DFT results

Q: What does revPBE give for B1 lead sulfide (-1.2% axial strain in the [001] direction) (remark: doubtful: the differences between the cells may be largely numerical noise or rounding)?
A: The lowest optical phonon at the zone centre (negative if imaginary) is 62.38 cm⁻¹.

Task: estimate the PBEsol+D3(BJ) result for Na₂HCl (R3̄m).
Answer: lowest optical phonon at the zone centre (negative if imaginary) 150.3 cm⁻¹

Q: What does PET-MAD-S 1.6 (machine-learned potential) give for CdZnO₂ (P4̄m2) (-0.75% axial strain in the [100] direction)?
A: The lowest optical phonon at the zone centre (negative if imaginary) is 99.54 cm⁻¹.

Q: What does PET-OMat-S+D3(BJ) (machine-learned potential) give for BiAsSeTe₂ (R3m) (in the unit cell of BiSbSeTe₂)?
A: The lowest optical phonon at the zone centre (negative if imaginary) is 29.61 cm⁻¹.

Q: What does SevenNet-0 (machine-learned potential) give for Sr2TiN2Br2 (I4/mmm) (remark: doubtful: it relaxed to a cell whose proportions differ from the given one's by over 8%)?
A: The lowest optical phonon at the zone centre (negative if imaginary) is -390.0 cm⁻¹.

Q: What does EAM (force field) give for Cu5Pt3Ni2 (P2/m) (remark: doubtful: it relaxed to a cell whose proportions differ from the given one's by over 8%)?
A: The lowest optical phonon at the zone centre (negative if imaginary) is 59.69 cm⁻¹.

Q: What does EAM (force field) give for L10 AuCu (under biaxial strain of -2% in the (001) plane) (remark: doubtful: it relaxed to a cell whose proportions differ from the given one's by over 8%)?
A: The lowest optical phonon at the zone centre (negative if imaginary) is 127.0 cm⁻¹.

Task: estimate the DFT (PBEsol) result for hcp rhodium (under 6 GPa pressure).
Answer: lowest optical phonon at the zone centre (negative if imaginary) 164.7 cm⁻¹

Q: What does PET-MAD-S 1.6 (machine-learned potential) give for Cd4SSe2Te (Pm)?
A: The lowest optical phonon at the zone centre (negative if imaginary) is 26.19 cm⁻¹.

Q: What does DFT-LDA give for zinc germanium nitride (ZnGeN₂) (P6̄m2) (remark: doubtful: it relaxed to a cell whose proportions differ from the given one's by over 8%)?
A: The lowest optical phonon at the zone centre (negative if imaginary) is -302.5 cm⁻¹.

Task: estimate the DFT (PBE) result for KI (P63/mmc) (at 1 GPa).
Answer: lowest optical phonon at the zone centre (negative if imaginary) 52.10 cm⁻¹ and mean electronic relative permittivity 2.916
In the lab, KI (Fm-3m) at ambient pressure shows an electronic permittivity of 2.7.

Task: estimate the PET-OMat-S (machine-learned potential) result for wurtzite zinc sulfide (applied [112̄0]–[11̄00] shear of +2.4%).
Answer: lowest optical phonon at the zone centre (negative if imaginary) 73.03 cm⁻¹

Q: What does DFT (PBEsol) give for RbAg₂I₃ (Cmcm)?
A: The lowest optical phonon at the zone centre (negative if imaginary) is 18.87 cm⁻¹.

Task: estimate the PET-OMat-S (machine-learned potential) result for Mg₂SnS₃ (P3̄m1).
Answer: lowest optical phonon at the zone centre (negative if imaginary) 68.83 cm⁻¹

Task: estimate the GFN1-xTB (tight binding) result for InGa₅Al₂P₈ (Cm).
Answer: lowest optical phonon at the zone centre (negative if imaginary) 47.25 cm⁻¹

Task: estimate the DFT (r2SCAN) result for atokite (Pd₃Sn) (+1% axial strain in the [111] direction).
Answer: lowest optical phonon at the zone centre (negative if imaginary) 102.1 cm⁻¹

Task: estimate the DFT (r2SCAN) result for GeSi₇ (Pm).
Answer: lowest optical phonon at the zone centre (negative if imaginary) 90.52 cm⁻¹

Task: estimate the SevenNet-l3i5 (machine-learned potential) result for VCd₂Ge (P4/mmm).
Answer: lowest optical phonon at the zone centre (negative if imaginary) 53.54 cm⁻¹

Task: estimate the DFT (PBE) result for Pb₂ZrSnO₆ (Pmm2).
Answer: lowest optical phonon at the zone centre (negative if imaginary) -73.38 cm⁻¹, mean electronic relative permittivity 5.888 and long-wavelength refractive index (mean over directions) 2.427

Task: estimate the RPBE+D3 result for 2H-aluminum phosphide.
Answer: lowest optical phonon at the zone centre (negative if imaginary) 102.0 cm⁻¹

Task: estimate the DFT (r2SCAN) result for CdZn₃S₂Se₂ (R3m).
Answer: lowest optical phonon at the zone centre (negative if imaginary) 37.67 cm⁻¹, mean electronic relative permittivity 5.950 and long-wavelength refractive index (mean over directions) 2.439

Task: estimate the PET-OMAD-S (machine-learned potential) result for In₄Ga₂Sb₃As₃ (Cm).
Answer: lowest optical phonon at the zone centre (negative if imaginary) 35.39 cm⁻¹

Task: estimate the DFT (PBE) result for double perovskite Ba2MgWO6 (Fm-3m) (-4.5% uniaxial strain along [001], other dimensions held).
Answer: lowest optical phonon at the zone centre (negative if imaginary) 104.9 cm⁻¹, mean electronic relative permittivity 4.561, long-wavelength refractive index (mean over directions) 2.136 and birefringence (extraordinary less ordinary index) -0.009

Q: What does DFT (PBEsol) give for CsO₃Cl (Pnma)?
A: The lowest optical phonon at the zone centre (negative if imaginary) is 23.54 cm⁻¹, the mean electronic relative permittivity is 2.317 and the long-wavelength refractive index (mean over directions) is 1.522.
Measurements on CsO3Cl (R3m) find a refractive index of 1.587 (powder, at 589 nm, in the basal plane, grain immersion in white light).